First-principles data

Compound  Symmetry  Case  Functional  Remark  Theoretical lowest direct band-gap energy E_dir [eV]  lab value
SnGeS₂  P2₁/m, #11  two-dimensional crystal, 2L  HSE06@PBE  -  1.514  -
Sb₆Se₂Te₇  C2/m, #12  two-dimensional crystal, thickness 1 layer  rev-vdW-DF2  -  0.913  -
GaAlNP  P3m1, #156  (112̄0) face, 5.3 Å thick film  r2SCAN  -  1.645  -
ZnSnSb₂  -  film, in (110) orientation,, ~9 Å thick  HSE06@PBE  -  1.028  -
MoSSe  Cm, #8  two-dimensional crystal, 2L  HSE06@PBE  -  1.904  -
In₃PSb₂  Imm2, #44  (010) face, 13.4 Å thick film  PBEsol  -  0.331  -
NaBiS2  R-3m  (11-20) surface, 12.0 Å film  HSE06  -  2.363  NaBiS2 (alloy, Fm-3m): band gap 1.4 eV (nanostructure, optical absorption)
GaAlN₂  P4/mmm, #123  (110) face, 6.2 Å thick film  HSE06@PBE  -  2.447  -
BPC2  P2221  (110) surface, 14.3 Å film  HSE06@PBE  -  0.908  -
Ga₂AlP₃  I4̄m2, #119  (100) face, 3.9 Å thick film  HSE06@PBE  -  2.913  -
ilmenite CdTiO₃  -  -  PBEsol  -  3.092  CdTiO3 (R-3): band gap 4.0 eV (film, 151.04 nm, UV-Vis transmission)
CsTlClI  P4mm, #99  (110) face, 17.1 Å thick film  r2SCAN  -  3.113  -
CaBe2As2  P-3m1  (11-20) surface, 7.6 Å film  HSE06  -  2.502  -
SnS₂  Fd3̄m, #227  (001) face, 7.9 Å thick film  HSE06@PBE  -  1.933  bulk SnS2 (CdI2 type, P-3m1): smallest direct gap 2.88 eV (single crystal, forbidden direct transitions, optical absorption)
RhF₃  R3̄c, #167  (112̄0) face, 9.8 Å thick film  BLYP  doubtful: the gap is so narrow that the bands may be crossed or inverted  0.170  -
AlN  -  (101̄0) face, 5.4 Å thick film  PBEsol+D3(BJ)  -  2.690  bulk AlN (wurtzite, P63mc): band gap 6.2 eV (300 K, direct)
Cd₃Se₂Te  P3m1, #156  (112̄0) face, 6.7 Å thick film  HSE06@PBE  -  2.101  -
ZnWO4  P2/c  (001) surface, 7.5 Å film  HSE06@PBE  -  4.751  -
MgCdSSe  P3m1, #156  -  RPBE+D3  -  1.553  -
Na₄ZnCdS₄  I222, #23  (001) face, 10.9 Å thick film  HSE06@PBE  -  3.141  -
SnGeO₄  Cmmm, #65  (100) face, 13.1 Å thick film  PBE0@PBE  -  2.902  -
WMoTe₄  Pmma, #51  -  r2SCAN  -  0.924  -
Hf₂ZrSe₆  C2/m, #12  two-dimensional crystal, 2L  PBE+D3(BJ)  -  0.480  -
Ga₄AlAs₅  Cm, #8  (010) face, 8.2 Å thick film  PBE0@PBE  -  2.582  Al0.2Ga0.8As (alloy, F-43m): band gap 1.7 eV (film, host layers of quantum well solar cell)